{"formula": "rhombohedral YGa₄N₅ (yttrium gallium nitride)", "sg": "R3̄m", "xc": "GGA-PBEsol", "calculated band gap [eV]": 0.62}
{"formula": "rock-salt scandium mononitride", "sg": "Fm3̄m", "xc": "r2SCAN+SOC", "calculated band gap [eV]": 0.32, "experiment": "band gap 0.9 eV"}
{"formula": "Ge4SSe3", "sg": "Pm", "case": "-2.4% biaxial strain in the (001) plane", "xc": "LDA", "calculated band gap [eV]": 0.23, "experiment": "GeS0.25Se0.75 (alloy, Pnma): band gap 1.27 eV (nanostructure, diffuse reflectance)"}
{"formula": "monoclinic B₄P₂AsSb", "sg": "Cm", "xc": "GGA-PBE", "calculated band gap [eV]": 0.59}
{"formula": "perovskite barium tin oxide", "case": "+0.5% axial strain in the [111] direction", "xc": "GW (G0W0@PBE)", "calculated band gap [eV]": 2.11, "experiment": "BaSnO3 (cubic perovskite, Pm-3m): band gap 2.99 eV (single crystal, 298 K, indirect, melt-grown, undoped, optical absorption)"}
{"formula": "trigonal WMoS₃Se", "sg": "P3m1", "case": "-1.5% axial strain in the [0001] direction", "xc": "HSE06@PBE", "calculated band gap [eV]": 1.12}
{"formula": "trigonal Sn₂SSe₃", "sg": "P3m1", "xc": "HSE06", "calculated band gap [eV]": 1.12}
{"formula": "LiAlSn2O6", "sg": "R3", "case": "-1.2% biaxial strain in the (0001) plane", "xc": "HSE06@PBE", "calculated band gap [eV]": 4.36}
{"formula": "β-cristobalite SiO2", "sg": "I-42d", "xc": "HSE06@PBE", "calculated band gap [eV]": 7.54, "experiment": "SiO2 (amorphous, fused silica): band gap 9.0 eV (298 K)"}
{"formula": "h-magnesia", "sg": "P6₃/mmc", "case": "+2.25% axial strain in the [0001] direction", "xc": "GW (G0W0@PBE)", "calculated band gap [eV]": 5.33, "experiment": "unstrained MgO (Fm-3m): band gap 8.0 eV (probably optical gap)"}
{"formula": "chalcopyrite copper indium selenide", "case": "biaxial ε∥ = -1.5%, (001) plane", "xc": "HSE06", "calculated band gap [eV]": 0.71, "experiment": "unstrained CuInSe2 (I-42d): band gap 1.0 eV"}
{"formula": "tetragonal hafnium germanate", "sg": "I4₁/a", "xc": "HSE06@PBE", "calculated band gap [eV]": 5.95}
{"formula": "cubic caesium hexachlorogermanate", "sg": "Fm3̄m", "case": "biaxial ε∥ = -2.25%, (001) plane", "xc": "PBE0@PBE", "calculated band gap [eV]": 4.13}
{"formula": "cubic monocalcium silicate", "sg": "Pm3̄m", "case": "in the unit cell of PbSiO₃", "xc": "GGA-PBEsol", "calculated band gap [eV]": 2.25}
{"formula": "orthorhombic GeSiO₄", "sg": "C222₁", "case": "biaxial ε∥ = +3%, (001) plane", "xc": "HSE06", "calculated band gap [eV]": 6.24}
{"formula": "hexagonal zinc(II) sulfide", "sg": "P6₃mc", "xc": "HSE06@PBE", "calculated band gap [eV]": 3.32, "experiment": "ZnS (phase not stated): band gap 3.54 eV (bulk)"}